Calculated properties

beta-InSe (P63/mmc), +1% uniaxial strain along [1-100]
functional: HSE06+D3
remark: without LO-TO splitting
highest Γ-point phonon frequency: 228 1/cm
measured: unstrained InSe (P63/mmc): highest zone-centre phonon = 227 cm⁻¹ (micro-Raman at room temperature)

HgCaBr2 (#166)
functional: LDA
remark: without LO-TO splitting
highest Γ-point phonon frequency: 247 1/cm

SnMoW (#139), at 3 GPa
functional: SevenNet-0 (machine-learned potential)
remark: doubtful: it relaxed to a cell whose proportions differ from the given one's by over 8%; without LO-TO splitting
highest Γ-point phonon frequency: 178 1/cm

Zr2N2S (#139)
functional: HSE06
remark: without LO-TO splitting
highest Γ-point phonon frequency: 634 1/cm

Sn2CdPb2S5 (#166)
functional: PET-MAD-S 1.6 (machine-learned potential)
remark: without LO-TO splitting
highest Γ-point phonon frequency: 252 1/cm

RbBrF2 (#194)
functional: PET-MAD-S 1.6 (machine-learned potential)
remark: without LO-TO splitting
highest Γ-point phonon frequency: 495 1/cm

ordered Nb0.5Ta0.5WMo2 (#123)
functional: PET-MAD-S 1.6 (machine-learned potential)
remark: without LO-TO splitting
highest Γ-point phonon frequency: 243 1/cm

Ag3SO4F (#215)
functional: SevenNet-0 (machine-learned potential)
remark: without LO-TO splitting
highest Γ-point phonon frequency: 965 1/cm

Ba3SeTe2 (#71)
functional: PBEsol
remark: without LO-TO splitting
highest Γ-point phonon frequency: 114 1/cm

β-gallia
functional: PBEsol
remark: without LO-TO splitting
highest Γ-point phonon frequency: 733 1/cm
measured: highest zone-centre phonon = 772 cm⁻¹ (β, 298 K, Ag(10), highest Raman-active mode)

Ga2Ge2O7 (C2/m)
functional: r2SCAN
remark: without LO-TO splitting
highest Γ-point phonon frequency: 1088 1/cm

Ba3TiS4O (R3m)
functional: MACE-MPA-0 (machine-learned potential)
remark: without LO-TO splitting
highest Γ-point phonon frequency: 756 1/cm

GaCo2LiO4 (#121)
functional: r2SCAN
remark: not the ground state; without LO-TO splitting
highest Γ-point phonon frequency: 641 1/cm

CuAlSnS4 (I-4)
functional: SevenNet-l3i5 (machine-learned potential)
remark: without LO-TO splitting
highest Γ-point phonon frequency: 420 1/cm

Al3Ga3P2Sb4 (#156), +1.5% uniaxial strain along [11-20], other dimensions held
functional: r2SCAN
remark: without LO-TO splitting
highest Γ-point phonon frequency: 415 1/cm

MgMnCo2 (P4/mmm), -0.75% biaxial strain in the (001) plane
functional: PET-OMat-S (machine-learned potential)
remark: without LO-TO splitting
highest Γ-point phonon frequency: 303 1/cm